{"compound": "MnNiLa2S6", "space_group": "Fm-3m", "method": "PBEsol", "lattice constant a [Å]": 9.031, "crystallographic density D_x [g/cm3]": 5.264, "average nearest-neighbor distance ⟨d_NN⟩ [Å]": 2.433, "shortest Ni–X distance (X in the first shell) [Å]": 2.239, "d_max from Ni to its first coordination shell [Å]": 2.239}
{"compound": "GeSiO4", "space_group": "P21/c", "system": "-1% uniaxial strain along [001]", "method": "PBE", "reciprocal of the direction-averaged inverse hole effective mass [mₑ]": 1.329, "ΔE vs. the undeformed cell [meV/atom]": 0.947, "σ (uniaxial, tension positive) [GPa]": -3.122}
{"compound": "NiPd3Te4", "space_group": "R3m", "method": "rev-vdW-DF2", "volume per atom [A^3/atom]": 22.1}
{"compound": "AlGaSc2O6", "space_group": "P-6m2", "system": "pressurized to 16 GPa", "method": "PET-OMAD-S (machine-learned potential)", "volume per atom [A^3/atom]": 9.9}
{"compound": "PbSb2Te4", "system": "2D sheet", "method": "PBE", "electron affinity (EA) [eV]": 4.38}
{"compound": "PbRuO3", "space_group": "Pm-3m", "system": "at 7.5 GPa", "method": "HSE06", "maximum local spin moment [μ_B]": 1.092}
{"compound": "CdSnPbCl6", "space_group": "P312", "method": "PBE", "theoretical band gap [eV]": 1.76}
{"compound": "PbSnGe2", "space_group": "P-4m2", "system": "uniaxial strain ∥ [001]: -3%", "method": "PET-OMAD-S (machine-learned potential)", "volume per atom [A^3/atom]": 29.9}
{"compound": "ordered Ga0.5Al0.5P", "space_group": "P-4m2", "method": "PBEsol", "lattice constant a [Å]": 3.860, "c-axis length [Å]": 10.89, "crystallographic density D_x [g/cm3]": 3.246, "average nearest-neighbor distance ⟨d_NN⟩ [Å]": 2.361}
{"compound": "SnFeLiO4", "space_group": "I-4m2", "method": "PBE", "total magnetic moment per atom [Bohr magnetons per atom]": 0.00}
{"compound": "VHfN2", "space_group": "P4/mmm", "method": "MACE-MPA-0 (machine-learned potential)", "remark": "without LO-TO splitting", "ω_max(Γ) [cm^-1]": 464}
{"compound": "V3Ta2CN4", "space_group": "P3m1", "system": "under biaxial strain of +1.2% in the (10-10) plane", "method": "PBE", "volume per atom [A^3/atom]": 9.9}
{"compound": "CdSnSTe", "space_group": "R3m", "system": "at the lattice parameters of PbCdSTe", "method": "PBE", "theoretical band gap [eV]": 0.00}
{"compound": "Mn3Cr4NaO12", "space_group": "Im-3", "method": "PBE+U", "enthalpy of formation [eV/atom]": -2.11}
{"compound": "ordered Mg0.6Zn0.4O", "space_group": "I4/mmm", "method": "HSEsol", "theoretical band gap [eV]": 3.99}
{"compound": "Mn2SrBaO6", "space_group": "P-6m2", "system": "uniaxial strain ∥ [1-100]: -2.4%", "method": "r2SCAN", "remark": "not the ground state", "lattice constant a [Å]": 5.502, "c-axis length [Å]": 4.866, "crystallographic density D_x [g/cm3]": 5.516, "average nearest-neighbor distance ⟨d_NN⟩ [Å]": 2.067, "shortest Mn–X distance (X in the first shell) [Å]": 1.895, "d_max from Mn to its first coordination shell [Å]": 1.902}
{"compound": "ordered Zr0.5Ti0.5Se2", "space_group": "P-4m2", "system": "pressurized to 3 GPa", "method": "optB86b-vdW", "remark": "doubtful", "density of states within about 0.2 eV of the Fermi energy [states/eV per atom]": 0.126}
{"compound": "B-Nb2O5", "system": "uniaxial strain ∥ [010]: +1%", "method": "PBE", "reciprocal of the direction-averaged inverse hole effective mass [mₑ]": 2.753, "ΔE vs. the undeformed cell [meV/atom]": 0.481, "σ (uniaxial, tension positive) [GPa]": 1.443}
{"compound": "Co9NbTa2", "space_group": "P-3m1", "system": "pressurized to 7.5 GPa", "method": "r2SCAN", "volume per atom [A^3/atom]": 11.4}
{"compound": "Ta2Se8I", "space_group": "I422", "system": "under biaxial strain of +1.6% in the (001) plane", "experiment": "unstrained Ta2Se8I (I422): a = 9.531, c = 12.824 Å (295 K)", "method": "PBE", "lattice constant a [Å]": 9.925, "c-axis length [Å]": 12.96, "crystallographic density D_x [g/cm3]": 5.833, "average nearest-neighbor distance ⟨d_NN⟩ [Å]": 2.547, "shortest I–X distance (X in the first shell) [Å]": 3.389, "d_max from I to its first coordination shell [Å]": 3.389}
{"compound": "Nb2Mo", "space_group": "Fmmm", "method": "PET-OMAD-S (machine-learned potential)", "enthalpy of formation [eV/atom]": -0.04}
{"compound": "Sn2Cu3Mn3", "space_group": "P4mm", "method": "PET-OMat-S (machine-learned potential)", "K_0 [GPa]": 100}
{"compound": "ZnHg2Te3", "space_group": "C2", "system": "uniaxial strain ∥ [100]: +0.5%", "method": "r²SCAN+SOC", "volume per atom [A^3/atom]": 30.8}
{"compound": "Cr2Cu6O8BrCl", "space_group": "P4mm", "method": "PBE", "volume per atom [A^3/atom]": 13.0}